orthorhombic Mn2Fe2Ir2AlB2 [Cmmm, orthorhombic]
functional: r2SCAN
shear modulus: 131 GPa
Young's modulus E: 332 GPa

orthorhombic BiGaO3 [Pmc21, orthorhombic]
functional: r2SCAN
shear modulus: 54 GPa
Young's modulus E: 137 GPa

trigonal V9Ni2Si [P-3c1, trigonal]
functional: r2SCAN
shear modulus: 108 GPa
Young's modulus E: 276 GPa

LiYCu2As2 [P-3m1]
functional: r²SCAN+U
shear modulus: 51 GPa
Young's modulus E: 127 GPa

alpha-quartz silicon dioxide [P3221, trigonal]
functional: PBEsol
shear modulus: 40 GPa
Young's modulus E: 85 GPa
experiment: shear modulus 45 GPa (quartz), Young's modulus 95.6 GPa (single crystal, Hill average of measured single-crystal constants)

cobalt ludwigite (Co3O2(BO3))
functional: r²SCAN+U
shear modulus: 77 GPa
Young's modulus E: 204 GPa

ThGaSi [P-4m2]
functional: r2SCAN
shear modulus: 48 GPa
Young's modulus E: 125 GPa

TiNi [P31m]
functional: PBEsol
shear modulus: 43.4 GPa
Young's modulus E: 120 GPa
experiment: TiNi (austenite, Pm-3m): Young's modulus 83 GPa; TiNi (phase not stated): shear modulus 27 GPa (parent (austenite) phase)

rhombohedral HfNbFe3Rh [R3m, rhombohedral]
functional: r2SCAN
shear modulus: 85 GPa
Young's modulus E: 219 GPa

tetragonal Fe5SiB2 [I4/mcm, tetragonal]
functional: r2SCAN
shear modulus: 127 GPa
Young's modulus E: 316 GPa

KAl2Sb2O6F [R32]
functional: r2SCAN
shear modulus: 13.8 GPa
Young's modulus E: 36 GPa

LiHgBi [Pnma]
functional: r²SCAN+D4
shear modulus: 12 GPa
Young's modulus E: 31 GPa

orthorhombic Lu3Be2Si3 [Cmcm, orthorhombic]
functional: r2SCAN
shear modulus: 70.5 GPa
Young's modulus E: 170 GPa

cubic Sr2RuH6 [Fm-3m, cubic]
functional: r2SCAN
shear modulus: 35 GPa
Young's modulus E: 85 GPa

triclinic Ba3Sr4La3Gd3NiTe12 [P1, triclinic]
functional: r2SCAN
shear modulus: 22 GPa
Young's modulus E: 54 GPa

monoclinic bismuth chromite
functional: r²SCAN+U
shear modulus: 83 GPa
Young's modulus E: 208 GPa